Crystal & Space group & Functional & Result & experiment \\
\hline
hexagonal C$_4$Ga$_3$Ta$_5$Ti$_2$ & P6$_3$/mmc, #194 & r2SCAN & total magnetic moment per atom 0.0 μ_B/atom & - \\
orthorhombic AlLaMg(112) surface & Imma, #74 & r2SCAN & surface energy per unit area 1.1 J/m² & - \\
orthorhombic MnO$_6$V$_5$ & Pmm2, #25 & r2SCAN+U & total magnetic moment per atom 0.0 μ_B/atom & - \\
hexagonal B$_6$CaNp$_2$ & P6/mmm, #191 & r2SCAN & total magnetic moment per atom 0.8 μ_B/atom & - \\
monoclinic Dy$_4$N$_2$Se$_3$ & C2/m, #12 & r2SCAN & E$_{form}$ -2.1 eV/atom & - \\
Cs2Al2Sb2O7 & P-3m1 & r2SCAN & density 4.59 g/cm3; ΔE vs. competing phases 51 meV per atom; E$_{coh}$ per atom 4.85 eV/atom & - \\
tetragonal CaO$_4$Sr & I4$_1$/a, #88 & HSE06 & volume 14 Å³ per atom & - \\
orthorhombic Co$_3$Sb$_3$TaV$_2$ & Imm2, #44 & PBE & volume 17 Å³ per atom & - \\
chalcopyrite cadmium silicon phosphide & - & DD-RSH-CAM with spin-orbit coupling & calculated E$_{gap}$ 2.0 eV & band gap = 2.15 eV (chalcopyrite) \\
monoclinic Ga$_2$Gd$_4$Ni$_3$Os$_3$ & C2/m, #12 & r2SCAN & E$_{form}$ -0.4 eV/atom & - \\
tetragonal Au$_2$Y & I4/mmm, #139 & r2SCAN & volume 21 Å³ per atom & - \\
tetragonal NpAs$_2$ (neptunium diarsenide) & P4/nmm, #129 & r2SCAN & total magnetic moment per atom 0.0 μ_B/atom & - \\
triclinic Co$_2$Cs$_3$Fe$_2$O$_8$ & P1, #1 & r2SCAN+U & ferromagnetic stabilization energy relative to the lowest competing magnetic order -466 meV per magnetic atom & - \\
triclinic H$_6$N$_2$P$_4$S$_4$ & P1, #1 & r2SCAN+rVV10 & total magnetic moment per atom 0.0 μ_B/atom & - \\
K2ZnAc2S5 & P3m1 & r2SCAN+rVV10 & calculated E$_{gap}$ 2.3 eV & - \\
rhombohedral B$_2$F$_7$Na & R$\bar{3}$, #148 & r2SCAN & E$_{form}$ -3.1 eV/atom & - \\